Within r²SCAN, orthorhombic LaCu2Sb2(100) surface in No. 63 (slab: large) is found to have an energy of oxygen adsorption with the regularized-restored SCAN (r²SCAN) functional of -2.30 eV. A Cu_Al center in monoclinic YAl3N4 in No. 8 was studied in r2SCAN, against HSE06's band edges, where its depth of the donor charge transition level from the CBM equals 2.95 eV, its acceptor ionization energy equals 1.11 eV and its deepest defect level measured from the nearest band edge equals 1.40 eV. rhombohedral BaNi4O8 in No. 166 was studied in r2SCAN+U, where its formation enthalpy equals -1.25 eV atom⁻¹. Mn3Al in Fm-3m was studied in r²SCAN, where its shear elastic modulus equals 43 GPa and its modulus of elasticity equals 112 GPa. HgBeSe2 in I-42d was studied in r2SCANh, where its total magnetic moment per atom equals 0.00 μB per atom. Within r2SCAN+rVV10, the (110) surface of Sb5Se in Imm2 is found to have a surface energy of 0.41 J/m². triclinic Sr4Ca3Co4Sn(PO4)8 in No. 1 was studied in r2SCAN+U, where its density ρ equals 3.99 g/cm3 and its energy relative to competing phases equals 35 meV per atom. Within r²SCAN, a V_Ga^{0} center in orthorhombic LaGaTe2 in No. 63 (gallium chemical potential at its upper limit) is found to have a formation energy of 1.41 eV. N on O's site in NaInW2O8 in P2/c was studied in r2SCAN, against HSE06's band edges, where its depth of the donor charge transition level from the CBM equals 3.12 eV, its deepest defect level measured from the nearest band edge equals 2.01 eV and its dopant acceptor ionisation energy from the valence-band edge equals 2.01 eV. A Cd_Y center in scheelite-type yttrium vanadate was studied in the study of a defect (r2SCAN, against HSE06's band edges), where its ΔH_f of the defect at E_F = E_VBM + E_g/2 in its most favorable growth limit equals 0.69 eV. Within r2SCAN+rVV10, cubic Sc2OsAu(111) surface in No. 225 is found to have a surface energy of 1.88 J/m². Within r²SCAN, hexagonal MoRu3 in No. 194 is found to have a volume of 14.0 Å³ per atom. Within HSE06, as a correction to r2SCAN+rVV10, tetragonal PrMnO4(100) surface in No. 141 (remark: 4f levels left out) is found to have an IP (HSE06) of 7.52 eV and an EA (HSE06) of 4.31 eV. Within r²SCAN, spinel mercury chromium selenide is found to have a maximum atomic magnetic moment μ_max of 2.95 μB, a magnetisation μ_0M of 0.44 T and a ferromagnetic stabilization energy relative to the lowest competing magnetic order of 17 meV per magnetic atom. Experiment gives HgCr2Se4 (Fd-3m) an ordered moment of 3 μB (for Cr, 2 K, saturation magnetization per Cr ion) and a saturation moment per atom of 0.806 μB (spinel). rhombohedral DyUN2 in No. 166 was studied in HSE06 (remark: 4f levels left out), where its calculated band gap equals 0.00 eV. Within r²SCAN, VZnAl2 in P4/mmm is found to have a maximum atomic magnetic moment μ_max of 1.66 μB, a magnetisation μ_0M of 0.00 T, a magnitude of the spin polarisation of the Fermi-level density of states of 0.00 % and a ferromagnetic stabilization energy relative to the lowest competing magnetic order of -37 meV per magnetic atom.